With GW (G0W0@r²SCAN), we obtain for YBiO3 (R3c) a calculated Eg (direct) of 4.93 eV, a quasiparticle weight at the valence band maximum of 0.76, a quasiparticle weight at the conduction band minimum of 0.82, a bandgap calculated with spin–orbit coupling (SOC) of 4.21 eV and a calculated SOC-corrected minimum direct gap of 4.40 eV. When YBiO3 (defective fluorite-type cubic, Fm-3m) is measured, the smallest direct gap is 3.6 eV (film, spectroscopic ellipsometry and optical transmission). With HSE06, we obtain for Li2Sn(OH)6·2H2O (P21/c) a calculated Eg (direct) of 6.36 eV, a bandgap calculated with spin–orbit coupling (SOC) of 6.33 eV and a calculated SOC-corrected minimum direct gap of 6.36 eV. Calculations on C28H26N4NiO10 (P-1) with HSE06 yield a calculated Eg (direct) of 3.61 eV. Calculations on AlCdNaF6 (Pnma) with HSE06 yield a calculated Eg (direct) of 7.15 eV and a bandgap calculated with spin–orbit coupling (SOC) of 7.11 eV. Calculations on PaMg2Tl3Se6 (C2/m) with HSE06 yield a calculated Eg (direct) of 2.04 eV, a bandgap calculated with spin–orbit coupling (SOC) of 1.67 eV and a calculated SOC-corrected minimum direct gap of 1.93 eV. Calculations on Ag2GeTeO6 (R3) with HSE06 yield a calculated Eg (direct) of 2.02 eV, a bandgap calculated with spin–orbit coupling (SOC) of 1.97 eV and a calculated SOC-corrected minimum direct gap of 1.98 eV. With GW (G0W0@r²SCAN), we obtain for Ba3V2O8 (R-3m) a calculated Eg (direct) of 6.34 eV, a quasiparticle weight at the valence band maximum of 0.75, a quasiparticle weight at the conduction band minimum of 0.76, a bandgap calculated with spin–orbit coupling (SOC) of 6.14 eV and a calculated SOC-corrected minimum direct gap of 6.34 eV. In experiments on Ba3V2O8 (R-3m), the optical gap is 3.57 eV (powder, diffuse reflectance edge). Calculations on Na3PrHo2Se6 (C2/m) with HSE06 (remark: 4f levels left out) yield a calculated Eg (direct) of 3.05 eV. With HSE06, we obtain for AlRb2F5 (P4/mmm) a calculated Eg (direct) of 8.37 eV and a bandgap calculated with spin–orbit coupling (SOC) of 8.33 eV. With r2SCAN, we obtain for FeNbLiGe (F-43m) a calculated Eg (direct) of 1.56 eV. With HSE06, we obtain for LiPoO2Br (P21/m) a calculated Eg (direct) of 4.38 eV, a bandgap calculated with spin–orbit coupling (SOC) of 3.52 eV and a calculated SOC-corrected minimum direct gap of 3.71 eV. Calculations on KVO2(SO4)·3H2O (P21) with HSE06 yield a calculated Eg (direct) of 4.70 eV and a bandgap calculated with spin–orbit coupling (SOC) of 4.68 eV.